monoclinic Hf₄Zr₄C₄N in C2/m
functional: hybrid DFT (HSE06)
formation energy: -1.02 eV/atom

rhombohedral SrNiAl₂ in R3m
functional: DFT (PBEsol)
remark: without LO-TO splitting
maximum zone-center phonon frequency (no LO-TO splitting): 366 cm^-1

monoclinic CsMgTlTe₂ (010) surface in C2/m, 4.7 Å thick film
functional: DFT (PBEsol)
surface energy: 0.23 J m-2

orthorhombic BiGaO₃ in Pmc2₁
functional: HISS
theoretical direct gap Eg,dir: 4.495 eV
directionally averaged hole effective mass (harmonic mean): 0.912 m₀

monoclinic CuSn₂GaO₄ (100) surface in C2/m, 16.9 Å thick film
functional: r2SCAN+D3(BJ)-ATM
surface energy: 0.41 J m-2

cubic YPtPdIn (110) surface in F-43m, 4.7 Å thick film
functional: hybrid DFT (HSE06)
remark: doubtful: it includes the strain energy of another functional's geometry
surface energy: 0.98 J m-2

monoclinic BeP₂ in C2/c, vanadium dopant on a P site (site 1 of 5), substituted fraction x = 1/16
functional: DFT (r2SCAN)
substitution energy E_sub: 3.05 eV

monoclinic CaH₄O₂Cl₂ in C2/m
functional: DFT (PBEsol)
D_calc: 1.656 g/cm^3
mean nearest-neighbour distance: 1.391 angstrom
a: 8.934 angstrom
lattice parameter b: 8.803 angstrom
lattice constant c: 4.053 angstrom
∠(a, c) of the conventional cell: 112.3 degrees
experiment: CaH4O2Cl2 (Pbcn): density 1.8 g/cm³ (298 K)

rhombohedral Ir₃Co₄ (11-20) surface in R-3m, 5.2 Å thick film
functional: DFT (r2SCAN)
mean nearest-neighbour distance: 2.391 angstrom
slab thickness between the outermost nuclei: 3.764 angstrom
shortest interatomic distance d_min: 2.316 angstrom

orthorhombic TiMo₃S₈ in Pmm2, neutral O interstitial (Oᵢ), periodic cell with 24 atoms
functional: DFT (LDA)
electronic DOS in a window of about ±0.4 eV centered on the Fermi energy: 0.237 states/eV per atom

tetragonal LaVO₄ in I4₁/amd, H dopant on an O site (H_O), doped with 3.12% hydrogen
functional: TASK
remark: doubtful
theoretical largest eigenvalue gap in the neighborhood of the Fermi level: 3.187 eV
experiment: undoped LaVO4 (monoclinic monazite, P21/c): band gap 3.5 eV (powder)

monoclinic Hf₆Zr₂C₄N in C2/m
functional: r2SCAN+SOC
remark: doubtful: it includes the strain energy of another functional's geometry
energy relative to the composition-weighted average of Hf₈C₄N and Zr₈C₄N in their R-3m forms: -0.769 meV per atom

tetragonal TaPt₂ (110) surface in I4/mmm, 7.2 Å thick film
functional: DFT (PBEsol)
electron work function: 4.93 eV

trigonal InAl₃As₂Sb₂ (11-20) surface in P3m1, 4.2 Å thick film
functional: DFT (PBEsol)
electron affinity: 3.79 eV

cubic RhNiCuGa in F-43m
functional: DFT (PBEsol)
wavenumber of the lowest-lying optical phonon at the Brillouin zone centre (negative if imaginary): 184.6 cm^-1

tetragonal Ca₂Pt₄ZnSn₃ in P-4m2, neutral Pt vacancy defect (Vac_Pt) (site 2 of 3), supercell size: 30 atoms, reference: pure elements
functional: DFT (PBEsol)
E_f: 0.66 eV

monoclinic CsH₄AlO₂F₄ in C2/c, neutral H vacancy defect (Vac_H) (site 2 of 2), supercell size: 24 atoms, reference: pure elements
functional: r2SCAN+D3(BJ)-ATM
E_f: 3.50 eV

Ti₅O₂, thin film exposing the (001) face, approximately 8 Å thick, with Hf on the outermost Ti sites
functional: HISS
electron work function: 2.85 eV

ZrSnTeS3, P substituting for S (site 1 of 3) in a sheet, 1 in 18
functional: DFT (r2SCAN)
theoretical energy separation between the highest filled and lowest empty states: 0.000 eV

tetragonal PtAu₄ in I4/m, neutral Au antisite on the Pt site (Au_Pt), 30-atom supercell, Pt-rich conditions
functional: DFT (LDA)
remark: doubtful: it includes the strain energy of another functional's geometry
E_f: -0.39 eV

YRhF6 in R-3, neutral F vacancy, 32-atom cell
functional: DFT (PBEsol)
theoretical largest eigenvalue gap in the neighborhood of the Fermi level: 0.726 eV
theoretical energy separation between the highest filled and lowest empty states: 0.726 eV

MnAu8Cu2, (110) film, about 8 Å thick (on the ordered crystal's own axes), with Ag for the outermost Au
functional: DFT (r2SCAN)
remark: doubtful
spin polarization near the Fermi level: 2.01 %

monoclinic LaN₂ (010) surface in C2/c, 8.2 Å thick film
functional: r2SCAN+SOC
electron work function: 2.32 eV

triclinic Ag₇Al₃ in P-1
functional: DFT (PBEsol)
formation energy: -0.10 eV/atom